Simulation summary

IrNb (space group #51) | hybrid DFT (HSE06) (remark: not checked against measurements; the lattice has imaginary phonons at 295 K in one or more functionals) | ρ₀λ product along a (constant mean free path approximation): 11.3 ×10⁻¹⁶ Ω m² | product of bulk resistivity and electron mean free path for current along b, with constant mean free path: 6.68 ×10⁻¹⁶ Ω m² | c-axis ρ₀λ figure of merit in the constant-mean-free-path approximation: 9.02 ×10⁻¹⁶ Ω m² | product of bulk resistivity and electron mean free path, averaged over current directions, with constant mean free path: 8.59 ×10⁻¹⁶ Ω m²
Lu/Nb co-substituted ZrO2 (monoclinic, P21/c) with cation fractions of 3.12% and 3.12%, respectively, cell and ions relaxed to zero stress, single Zr30LuNbO64 SQS cell | r²SCAN+rVV10 | effective coordination number of oxygen: 3.4 | average bond distance of O to its bonded neighbors: 2.140 Å
non-crystalline SiO2 with 4.1 surface OH groups per square nanometer, (cyclopentadienyl)trimethoxohafnium adsorbed on a full inhibitor layer of bis(dimethylamino)dimethylsilane (bound by SiMe2(NMe2)2 + H* → SiC4H12N* + C2H7N; 2.1 per nm²), 1.45 nm² supercell | transition-state theory on ωB97M-V//r²SCAN+rVV10 (remark: not checked against measurements; one patch of a glass that a learned potential made; the slab has a lower form; with estimated vibrations) | molecular desorption activation energy from the local Arrhenius slope at 250 °C: 0.81 eV | base-10 logarithm of the rate constant for desorption of the intact molecule in s⁻¹ at 150 °C: 8.7 | base-10 logarithm of the rate constant for desorption of the intact molecule in s⁻¹ at 250 °C: 10.5 | base-10 logarithm of the rate constant for desorption of the intact molecule in s⁻¹ at 350 °C: 11.8
amorphous InGaZnO4 quenched at 270 K/ps, In atom (bonded to 6 O at 2.07 to 2.35 Å), pristine structure from quench run 1 | DFT (r2SCAN) (remark: such values missed their lab check, which had only other elements; a learned potential made the glass) | C_Q (e²qQ/h) of ¹¹⁵In: -297 MHz | electric field gradient asymmetry parameter: 0.66
the reaction Ru(cyclo[C(CH2CH3)CCHCHCH])(EtCp)* → Ru(EtCp)* + cyclo[C(CH2CH3)CCHCHCH]* on Ru(10-15) | rev-vdW-DF2 (remark: this method puts whole depositions too far uphill) | ΔE_rxn (species adsorbed separately): -0.32 eV
Al(Me-amd)(CH3)2 adsorbed on Al/Ir-terminated IrAl(110), Me-amd: N,N'-dimethylacetamidinate | rev-vdW-DF2 | ΔE_ZPE,ads: 0.09 eV | Bader charge on the adsorbate (net): 0.17 e | work-function difference between the surface with and without the adsorbate, one adsorbate per 1.02 nm²: -1.45 eV | maximum harmonic vibrational wavenumber of the adsorbate: 3084 cm-1
CFICF + F⁻ channel of DEA to gaseous C2F3I, parent molecule: trifluoroiodoethylene | r²SCAN-D4//ωB97X-D3(BJ) (remark: not checked against measurements) | 0 K thermochemical limit for the reaction: 1.95 eV
one Ar atom on free-standing graphene with a divacancy whose 4 rim atoms are replaced by N | transition-state theory on HSE06-D3(BJ) on r²SCAN+rVV10 geometries (remark: not checked against measurements; rough, by a factor of ten or more; no tunnelling) | decadic logarithm of the sheet penetration rate (s⁻¹ per opening, from free gas at 1 bar, 25 °C): -111.5 | decadic logarithm of the sheet penetration rate (s⁻¹ per opening, from free gas at 1 bar, 400 °C): -46.2
V_W in free-standing monolayer WSi2N4 | hybrid DFT (HSE06) (remark: not checked against measurements) | defect formation energy in the neutral charge state, with the W chemical potential set by bcc W: 7.99 eV
Si3N4/GaN structure with polar interfaces, N atom (bonded to 2 Si at 1.75 to 1.78 Å and 1 Ga at 1.98 Å; 2.7 Å from the defect's centre; 1.3 Å into the amorphous Si3N4 from the interface at the Ga face (0001) of GaN) at an N vacancy (charge -1; 1.5 Å into the amorphous Si3N4 from the interface at the Ga face (0001) of GaN) in a stack | r²SCAN ΔSCF on HSE06 geometries (remark: atoms' shifts narrowly missed their lab check; one small model of the interface; a bond of the stack has broken; includes this model's interface dipole) | N 1s core-level shift relative to the mean binding energy inside defect-free GaN: -0.71 eV
initially bare amorphous HfO2 slab with 5.0 O/nm² removed and 2 F added in place of each, 1.20 nm² surface cell | r²SCAN+rVV10 (remark: a rebuilt layer, which a real surface needn't reach; from a provisional projection; one patch of a glass that a learned potential made) | pre-modification mean ICOHP of the back bonds to O that survive, at surface Hf that becomes bonded to 2 added F: -4.47 eV | post-modification mean ICOHP of surviving back bonds to O at surface Hf bonded to 2 added F: -4.63 eV
Si(100)-(2×1), with one H on each dimer atom, reaction Si-H* + MoCl5 → Si-MoCl4* + HCl, 1.18 nm² cell, gas at 10 Pa | transition-state theory on r²SCAN+rVV10 (remark: this method missed its lab check on sticking probabilities; with estimated vibrations) | Arrhenius Ea of the reaction from the adsorbed state at 250 °C: 0.71 eV | log10 of the frequency factor for reaction of the adsorbed molecule in s⁻¹ at 250 °C: 12.4 | log10 of the forward rate constant from the adsorbed state (s⁻¹) at 250 °C: 5.5 | lg(k_rev/s⁻¹), T = 250 °C: 8.1 | log10 of the reactive sticking coefficient at 250 °C: -4.8
the gas-phase reaction [GaEt]2 → 2 GaEt | r²SCAN-D4//PBE0-D3(BJ) | ΔH_298K of dissociation: 68.1 kJ mol⁻¹
clean Si0.5Ge0.5(100)-p(2×2) with buckled dimers, Cl atom (bonded to Si of the surface) of reacted HCl (split into Cl (on Si) and H (on Ge)), θ = 0.82 nm⁻² | r²SCAN ΔSCF on r²SCAN+rVV10 geometries (remark: one random arrangement of the alloy; other products may be lower) | EB(Cl 2p3/2) (adsorbate-free surface E_vac = 0, calibrated to one experimental line): 203.89 eV
bare W(110), reaction WCl5 → WCl4* + Cl* at a full inhibitor layer of acetylacetone (enol) (bound by Hacac → C5H7O2* + ½ H2; 2.7 per nm²), less one molecule per cell,, 1.48 nm² cell | r²SCAN+rVV10 (remark: not checked against measurements) | ETS relative to the separated reactants: -5.85 eV | activation barrier relative to the adsorbed state: 0.29 eV | ΔE_rxn (separated reactants → adsorbed products): -5.87 eV
pristine Mo(110), reaction HfCl4 → HfCl3* + Cl* at a full inhibitor layer of pyridine (bound by pyridine → C5H4N* + ½ H2; 4.6 per nm²), less one molecule per cell,, 1.54 nm² supercell | r²SCAN+rVV10 (remark: not checked against measurements; the inhibitors move aside, over an unknown barrier) | ΔE_rxn (separated reactants → adsorbed products): -1.04 eV
gallium oxide (Ga2O3) (space group #12), monoclinic β-gallia structure, b < c < a, β = 104°, isotropic in-plane tensile strain in (100), stress-free along the normal | DFT-PBEsol (remark: past the first instability in r2SCAN) | average biaxial true stress at 8% equibiaxial strain: 15.0 GPa | average biaxial true stress at 8.8% equibiaxial strain: 15.5 GPa | average biaxial true stress at 9.4% equibiaxial strain: 15.5 GPa | average biaxial true stress at 9.7% equibiaxial strain: 15.4 GPa | average biaxial true stress at 10% equibiaxial strain: 14.6 GPa
amorphous In-Ga-Zn oxide (In:Ga:Zn = 1:3:6), In atom (neighbours O at 2.08, 2.15, 2.18, 2.24, 2.27 and 2.28 Å; nearest metal Ga at 3.01 Å; 4.54 Å from the defect) at an O vacancy (charge +1; the missing O was bonded to 1 Ga and 3 Zn; nearest metals Zn at 2.1 Å, Zn at 2.2 Å, Zn at 2.5 Å, Ga at 2.5 Å and Ga at 3.1 Å) | LAK on r²SCAN geometries (remark: a learned potential made the glass; this form is never the stable one in HSE06) | s-projected atomic spin population (PAW sphere): -0.001 electrons | p-orbital spin population in the atom's PAW sphere: -0.001 electrons | d-projected spin population within the atomic PAW sphere: -0.001 electrons
O vacancy–H complex near the amorphous Al2O3/bixbyite In2O3(001) interface, 7.3 Å deep in bixbyite-phase In2O3, relative to interface 1 | DFT (r2SCAN) (remark: one site in one model; one charge is only metastable; the passivant doesn't stay bonded at the defect; its depth differs with its charge; the same calculation in HSE06 missed its lab check) | +3/+2 thermodynamic transition level with respect to the VBM of bixbyite In2O3: 2.34 eV
the Σ73 (11 -3 4)[11-2] symmetric tilt grain boundary in bcc Ta | DFT (r2SCAN) (remark: a lower structure may exist; may depend on the cell's size) | r_min(Ta–Ta): 2.55 Å
3C-silicon carbide (space group #216), Mn dopant on a C site | DD-RSH-CAM | closest manganese–carbon distance, charge state +3: 2.08 Å | displacement of Mn from the lattice site in charge state +3: 1.40 Å | closest manganese–carbon distance, charge state +2: 2.10 Å | displacement of Mn from the lattice site in charge state +2: 1.42 Å | closest manganese–silicon distance, charge state +1: 2.20 Å | displacement of Mn from the lattice site in charge state +1: 1.15 Å
dinickel silicide (Ni2Si) (space group #62), 0.2 at% Si above stoichiometry | r²SCAN + transition-state theory with r²SCAN vibrations (remark: this method missed its lab check on diffusion in compounds; a lower path may exist) | Ea of Si net-transport diffusivity (not tracer) at 300 °C, ∥ c: 1.11 eV | lg D of Si parallel to c at 100 °C, mass-transport diffusivity rather than tracer diffusivity, D in cm² s⁻¹: -23.6 | lg D of Si parallel to c at 300 °C, mass-transport diffusivity rather than tracer diffusivity, D in cm² s⁻¹: -17.8 | lg D of Si parallel to c at 400 °C, mass-transport diffusivity rather than tracer diffusivity, D in cm² s⁻¹: -16.4 | c-axis diffusion prefactor D0 for net mass transport of Si (non-tracer): 1e-08 cm²/s | c-axis diffusion activation volume of Si for net transport, not tracer diffusion: -0.79 atomic volumes
a-InGaO (In:Ga = 3:1), O atom (bonded to 4 In; 3.90 Å from the defect) at interstitial H (charge -1; as a hydroxyl; nearest metals In at 2.6 Å, In at 2.6 Å, In at 2.7 Å, Ga at 2.8 Å and Ga at 2.9 Å) | DFT (r2SCAN) (remark: such values missed their lab check; a learned potential made the glass; it may ionize in a larger cell; metals trap two of the electrons, and in HSE06 such forms are almost never as stable as charge +1) | oxygen-17 quadrupolar coupling C_Q: -2.99 MHz | electric field gradient asymmetry parameter: 0.57
the reaction SiF3* → SiF2* + F* on Si-terminated tetragonal MoSi2(112) | optB88-vdW//rev-vdW-DF2 (remark: not checked against measurements) | ΔE_rxn (species adsorbed separately): 0.07 eV
SrPt3Al2 (space group P6/mmm), r2SCAN structure | DFT (r2SCAN) | G/A (ballistic) across (0001): 0.756 ×10¹⁵ S/m² | G/A (ballistic) across (10-10): 0.266 ×10¹⁵ S/m² | G/A (ballistic) across (11-20): 0.281 ×10¹⁵ S/m² | G/A (ballistic) across (10-11): 0.642 ×10¹⁵ S/m²
pristine Co(0001), tricarbonyl(trimethylenemethane)ruthenium adsorbed on a full inhibitor layer of aniline (bound by aniline → C6H6N* + ½ H2; 2.0 per nm²), 1.47 nm² supercell | r²SCAN+rVV10 (remark: not checked against measurements; it binds more strongly between the inhibitors; the inhibitors move aside, over an unknown barrier) | adsorption energy for molecular (undissociated) adsorption, negative if favorable: -0.68 eV
Cu2O(100) with 5.6 bridging OH/nm² (model of native copper oxide), bis(ethylcyclopentadienyl)ruthenium adsorbed on a full inhibitor layer of (dimethylamino)trimethylsilane (bound by SiMe3(NMe2) + H* → SiC3H9* + C2H7N; 2.8 per nm²), less one molecule per cell,, 1.43 nm² supercell | r²SCAN+rVV10 | shortest distance from the molecule's C to the surface's H: 2.25 Å | h(Ru) of the precursor above the uppermost heavy atom of the unperturbed layer: 1.5 Å | sum of the Bader net atomic charges over the adsorbed molecule: 0.00 e
cation–anion co-doped tetragonal HfO2 (P42/nmc) with Y on 12.5% of cation sites and F on 6.25% of anion sites, cell and ions relaxed to zero stress, single Hf28Y4O60F4 SQS cell | r²SCAN+rVV10 (remark: the tetragonal cell is distorted, and is tetragonal only on average) | effective coordination number of yttrium: 7.5 | average bond distance of Y to its bonded neighbors: 2.310 Å | effective coordination number of hafnium: 6.6 | average bond distance of Hf to its bonded neighbors: 2.131 Å | effective coordination number of oxygen: 3.4 | average bond distance of O to its bonded neighbors: 2.146 Å
dititanium nitride (Ti2N) (space group #136) | PBEsol on rescaled r²SCAN geometries | formation enthalpy: -1.47 eV atom⁻¹ [measured: formation enthalpy = -397.4 kJ/mol, or -1.373 eV/atom (handbook value quoted as experimental)]
the gas-phase dissociative electron attachment e⁻ + WOCl4(AsH3) → WOCl3(AsH3) + Cl⁻ | PBE0-D3(BJ)//ωB97X-D3(BJ) (remark: not checked against measurements) | 0 K thermochemical limit for the reaction: -0.95 eV
free-standing (111) slab of polar orthorhombic (Pca21) ZrO2 with 3 cation layers, polar axis along c, 4 O per surface replaced by 2 F each, per 46 Å² cell | r²SCAN+rVV10 (remark: not checked against measurements; it may have no barrier to the lower form; only metastable) | mean bond length of F bound to 1 cation (at the polarization's negative face): 1.88 Å | mean Bader charge of F bound to 1 cation (at the polarization's negative face): -0.64 e | average metal–fluorine bond distance for F bonded to 2 cations at the negatively poled surface: 2.18 Å | mean Bader charge on F atoms coordinated to 2 cations on the negatively poled surface: -0.75 e | average metal–fluorine bond distance for F bonded to 3 cations at the negatively poled surface: 2.21 Å | mean Bader charge on F atoms coordinated to 3 cations on the negatively poled surface: -0.78 e
Ir (space group Fm-3m), jump of one solute Ru atom into a neighboring Ir vacancy, 2.72 Å jump with fractional vector 0, 0.5, 0.5 | DFT (r2SCAN) (remark: not checked against measurements; not relaxed in its magnetic state) | migration energy Em: 2.67 eV